When Cs2SnI6 (Fm-3m) is measured, the volume is 43.67 Å³/atom (293 K, diffraction). Cs₂SnI₆ (Fm3̄m) was studied in DFT-r2SCAN, where its average volume per atom equals 46.1 Å3/atom.

Within DFT-PBE, rock-salt NiH (remark: without LO-TO splitting) is found to have a highest Γ-point phonon frequency of 525 cm⁻¹.

HfBe (Cmmm) was studied in DFT-PBEsol (remark: doubtful: the cell and its end members may not have kept one structure), where its mixing energy relative to Be and Hf in the P63/mmc structure equals -91.48 meV per atom.

PbTiS₃ (P4mm) was studied in PET-OMAD-S (machine-learned potential), where its average volume per atom equals 22.4 Å3/atom.

Within DFT-r2SCAN, NbMo (Cmme) is found to have a bulk modulus B of 219 GPa.

Measurements on TiRu (Pm-3m) find a volume of 14.47 Å³/atom (diffraction). B2 TiRu (Pm3̄m) was studied in DFT-r2SCAN, where its average volume per atom equals 14.4 Å3/atom.

Within DFT (LDA), SnSi3 (Fmm2) (+1% biaxial strain in the (001) plane, other dimensions held) is found to have an energy difference ΔE with respect to the unstrained lattice of 2.465 meV per atom and an average in-plane stress (σ_xx + σ_yy)/2 (tensile > 0) of 1.580 GPa.

As measured, PtCu3 (Pm-3m) has a formation enthalpy of -0.112 eV per atom. Within DFT (LDA), PtCu₃ (Pmmm) is found to have a formation energy from the elements of -0.08 eV/atom.

Within DFT-PBEsol, Li₄ClF₃ (Pm3̄m) is found to have a conduction-band effective mass of 0.69 m_e.

Within DFT-r2SCAN, ZrTaC2 (P4/mmm) is found to have a ρ(300 K) of 20.4 μΩ-cm.

Within DFT-PBEsol, CdZnSe2 (P-4m2) is found to have a formation energy from the elements of -0.60 eV/atom.

As measured, IrO2 (P42/mnm) at ambient pressure has a volume of 10.68 Å³/atom (diffraction). rutile-type IrO₂ (3 GPa) was studied in DFT (LDA), where its average volume per atom equals 10.1 Å3/atom.

Within DFT-PBEsol, Al₃PAs₂ (P3m1) is found to have a hole eff. mass (directional harmonic avg.) of 0.268 m_e, a Voigt–Reuss–Hill shear modulus of 41.46 GPa, a VRH-averaged elastic modulus E of 105.4 GPa, a second-order elastic constant C11 of 140.3 GPa and a second-order elastic constant C12 of 49.51 GPa.

Within DFT-PBEsol, Y₂SbP (P4/mmm) is found to have a longitudinal acoustic velocity (polycrystalline average) of 5.050 km s⁻¹, a polycrystalline transverse sound velocity of 2.944 km s⁻¹ and a Θ_D (elastic) of 330.6 K.

RhNiAl₂ (P4/mmm) was studied in MACE-MPA-0 (machine-learned potential), where its average volume per atom equals 12.8 Å3/atom.

Measurements on InP (F-43m) find a Poisson's ratio of 0.292 (isotropic average of measured elastic constants) and a Debye temperature of 321 K. Measurements on InP (zincblende, F-43m) find a longitudinal speed of sound of 5.13 km/s (300 K) and a transverse speed of sound of 3.103 km/s (300 K, one of two shear modes). rock-salt InP (Fm-3m) was studied in DFT-PBE, where its Hill-averaged Poisson ratio equals 0.287, its longitudinal acoustic velocity (polycrystalline average) equals 4.660 km s⁻¹, its polycrystalline transverse sound velocity equals 2.548 km s⁻¹ and its Θ_D (elastic) equals 305.7 K.